Simulation summary

formula	symmetry	method	volume [Å³ per atom]	experiment
schiavinatoite (NbBO4)	-	DFT-r2SCAN	9	volume 8.81 Å³/atom (diffraction)
Na3VO4 (trisodium orthovanadate)	Pmn2_1, #31	DFT-r2SCAN	15	-